formula  space group  system  functional  remark  result  expt.
MgNiAs  Pnma  -  r²SCAN+rVV10  -  magnetization M 0.00 μ_B/atom  -
Sr2Ho3Ir4Ge4Si6  P4/mbm  face: (0 0 1)  r2SCAN  -  Wulff-shape surface energy Σγ_hkl A_hkl/ΣA_hkl 1.35 J m-2; dominant facet family's share of the equilibrium crystal shape (ECS) area 18 %; degree of flatness of the equilibrium particle shape 1.07; equilibrium crystal shape (ECS) elongation 1; sphericity Ψ of the equilibrium particle shape 0.97; formation energy of a 5 nm nanoparticle -0.602 eV per atom  -
TaAu2  I4/mmm  -  r2SCAN  -  theoretical density 18.41 g/cm³; decomposition energy ΔEd (compound minus competing phases) 134 meV atom⁻¹; energy of cohesion 4.90 eV per atom; density of states at the Fermi level 0.54 per eV per atom  -
Ba2CaH6  Cmce  (100) surface  r²SCAN+rVV10  -  surface energy γ 0.33 J m-2  -
Mg2OS  Pmmn  (001) surface  r2SCAN  -  ionisation energy 5.45 eV  -
Mg2RhGa  Fm-3m  -  r²SCAN+rVV10  -  theoretical density 5.82 g/cm³; decomposition energy ΔEd (compound minus competing phases) 172 meV atom⁻¹; energy of cohesion 3.44 eV per atom; density of states at the Fermi level 0.37 per eV per atom  -
enargite-type Cu3PS4  -  -  r2SCAN  -  B0 88 GPa  -
NbAs  I41md  -  r2SCAN  -  modulus of rigidity (G) 97 GPa; Young's modulus of elasticity 245 GPa  -
Mg2CdO3  P-3m1  (10-12) face  r2SCAN  -  ionisation energy 5.26 eV  -
AlGeS3  R-3  -  optB86b-vdW  -  formation energy -0.72 eV per atom  -
Zn4PS2Br  Pmn21  -  derived from HSE06, and from the study of doping limits (r²SCAN, against HSE06's band edges)  -  width of the Fermi-level window between the doping limits 0.63 eV  -
CaCu3Ga  I4mm  -  PBEsol  -  average volume per atom 16.6 Å^3/atom  -
Gd4Cr4SiO20  I41/amd  interstitial Cu  r2SCAN  may include the filling of a band  binding energy of a single interstitial Cu atom -0.02 eV  -
cotunnite-type CaH2  -  -  r2SCAN  -  formation energy -0.67 eV per atom  formation enthalpy = -186.2 kJ/mol (298 K)
Zr4PbB2N2  P-6m2  (0001) face  PBEsol  -  surface energy γ 1.38 J m-2  -
Co15Cr(TeO3)8F16  P1  -  r²SCAN+U  -  average volume per atom 12.7 Å^3/atom  -
LiTiPt2  Fm-3m  (110) face  r2SCAN  -  work function 4.28 eV  -
Ca3CdZnAs2S2  R3m  -  r²SCAN+rVV10, harmonic  -  lowest zone-centre optical mode frequency calculated with r2SCAN (negative if imaginary) 51 cm-1; ω_max(Γ) (r2SCAN, no LO-TO splitting) 295 cm-1; softest cell-doubling zone-boundary phonon in r2SCAN (imaginary frequencies given as negative) 31 cm-1; r²SCAN minimum phonon frequency (negative if imaginary, otherwise set to 0) 0 cm-1; highest frequency in the r²SCAN phonon dispersion 319 cm-1; first moment of the normalized r2SCAN phonon density of states 164 cm-1  -
orthorhombic Zr3N4  -  -  r2SCAN  -  modulus of rigidity (G) 97 GPa; Young's modulus of elasticity 250 GPa  Zr3N4 (Pnma): Young's modulus = 171.5 GPa (film, mean of five paired hardness and modulus readings)
Ba2Sn2AsP3  Fmm2  -  r²SCANh  -  magnetization M 0.00 μ_B/atom  -
MoN  P6_3/mmc  (10-10) face  BEEF-vdW, on RPBE's structures  -  energy of adsorption Ead of hydrogen at the BEEF-vdW level -0.55 eV; energy of adsorption Ead of nitrogen at the BEEF-vdW level -0.66 eV; BEEF-vdW adsorption energy of H relative to that of N 0.11 eV  -
Ag2In2TeSe3  C2  -  r²SCAN+rVV10  -  formation energy -0.45 eV per atom  -
CsIn2Al2Sb3Te2  P-4m2  -  r²SCAN+rVV10  -  formation energy -0.49 eV per atom  -
Zn2SiO4 phase IV  -  -  G0W0 from r²SCAN, before the exciton  -  computed Eg (G0W0, no excitonic correction) 5.65 eV  -